Task: estimate the r2SCAN+rVV10 result for La$_{3}$InC$_{24}$ (lanthanum indium carbide) (space group P$\bar{6}$m2, #187) (remark: the magnetic order is undecided).
Answer: net magnetization 0.0 Bohr magnetons per atom

Task: estimate the r²SCAN result for Cd$_{3}$(CO$_{3}$)$_{2}$ (space group R$\bar{3}$c, #167).
Answer: density ρ 4.73 g/cc, signed distance to the hull of all other phases (positive above) 183 meV per atom and crystal binding energy relative to isolated atoms 4.41 eV/atom

Task: estimate the HSE result for KAg(CN)$_{2}$ (space group P$\bar{3}$1c, #163).
Answer: calculated E$_{g}$ 4.1 eV

Task: estimate the HSE result for Ca$_{3}$PbS$_{4}$ (calcium lead sulfide) (space group I$\bar{4}$3m, #217).
Answer: calculated direct gap E$_{g}$^dir 3.61 eV and calculated band gap with SOC 3.04 eV

Q: What does r²SCAN give for intermetallic Fe$_{2}$NiPd (space group Pmma, #51)?
A: The V/N is 13 Å3/atom.

Task: estimate the r²SCAN result for the (111) surface of Li2PtSi (space group F-43m).
Answer: H$_{2}$ adsorption energy ΔE$_{ads}$ in the molecular state from r2SCAN -0.06 eV

Q: What does r2SCAN+U give for a neutral nickel monovacancy in Ca$_{4}$Ni$_{11}$FeO$_{16}$ (calcium nickel iron oxide) (space group P1, #1) (Ni-rich regime)?
A: The E$_{form}$ is 0.4 eV.

Task: estimate the r²SCAN result for Hf26C (space group Im-3m).
Answer: formation enthalpy 0.2 eV/atom

Task: estimate the r2SCAN+U, scaled to measurement result for Mg$_{2}$HfO$_{4}$ (magnesium hafnium oxide) (space group P4$_{1}$22, #91).
Answer: r²SCAN+U emission energy E$_{em}$ of Mn²⁺ 2.55 eV

Q: What does r2SCAN+rVV10 give for Zn$_{2}$SiSe$_{4}$ (space group I$\bar{4}$, #82)?
A: The density ρ is 4.93 g/cc, the signed distance to the hull of all other phases (positive above) is 13 meV per atom and the crystal binding energy relative to isolated atoms is 3.39 eV/atom.

Q: What does HSE give for Sr$_{12}$IrTa$_{7}$O$_{32}$ (strontium iridium tantalum oxide) (space group P1, #1)?
A: The calculated band gap with SOC is 1.98 eV, the density ρ is 6.30 g/cc and the signed distance to the hull of all other phases (positive above) is 65 meV per atom.

Q: What does r²SCAN give for an intermetallic FeNi$_{2}$Ir$_{2}$(01$\bar{1}$2) slab (space group R$\bar{3}$m, #166)?
A: The electron work function is 5.0 eV.

Task: estimate the band alignment in G0W0 (on r2SCAN's bands) result for a Ba$_{3}$Ge$_{2}$H$_{2}$O$_{6}$(01$\bar{1}$5) slab (space group R$\bar{3}$m, #166) (remark: the crystal distorts in a learned potential).
Answer: G₀W₀ ionization energy (IE) of the lowest-energy facet 7.07 eV and depth of the G0W0 conduction band minimum below the vacuum level at the most stable surface 0.47 eV

Q: What does HSE give for ordered Hg$_{0.25}$Cd$_{0.75}$Te$_{0.25}$S$_{0.75}$ (space group Cm, #8)?
A: The calculated E$_{g}$ is 1.4 eV.

Task: estimate the r²SCAN result for intermetallic Ca$_{8}$Al$_{3}$ (space group C2/m, #12).
Answer: formation enthalpy -0.2 eV/atom

Q: What does the Hubbard-I limit (on PBEsol, with multiplets scaled to measurement) give for Ce2Mo3O12 (space group C2/c)?
A: The valence state of the f-block ion (Hubbard-I limit) is 3 and the valence-band-to-f charge-transfer energy in the Hubbard-I approximation is 7.1 eV.

Q: What does r²SCAN give for intermetallic ReIr$_{4}$ (space group I4/m, #87)?
A: The density ρ is 22.24 g/cc, the signed distance to the hull of all other phases (positive above) is 57 meV per atom, the crystal binding energy relative to isolated atoms is 7.26 eV/atom and the density of states at the Fermi energy is 0.79 per eV per atom.

Experimentally, Tl3AsSe3 (R3m) has a band gap of 1.3 eV.
Q: What does HSE give for Tl$_{3}$AsSe$_{3}$ (thallium arsenic selenide) (space group R3m, #160)?
A: The calculated direct gap E$_{g}$^dir is 1.39 eV.

Q: What does HSE give for Ca12Te4O25 (space group P1)?
A: The calculated E$_{g}$ is 4.6 eV.

Q: What does a fit to the RPA's screening (on r2SCAN's bands) give for alpha-Ga4GeO8 (space group C2/m)?
A: The inverse screening length is 1.45 Å⁻¹.

Q: What does HSE give for Mg2AlSiSe4 (space group P-3m1)?
A: The formation enthalpy is -1.1 eV/atom.

Q: What does r2SCAN+rVV10 give for PbHg$_{6}$Al$_{8}$Te$_{20}$ (lead mercury aluminum telluride) (space group I$\bar{4}$, #82)?
A: The net magnetization is 0.0 Bohr magnetons per atom.

Q: What does r²SCAN give for SrRh$_{6}$As$_{4}$ (strontium rhodium arsenide) (space group P$\bar{6}$m2, #187)?
A: The calculated E$_{g}$ is 0.0 eV.

Task: estimate the HSE result for MgCrO4 (space group Pnma).
Answer: calculated E$_{g}$ 4.0 eV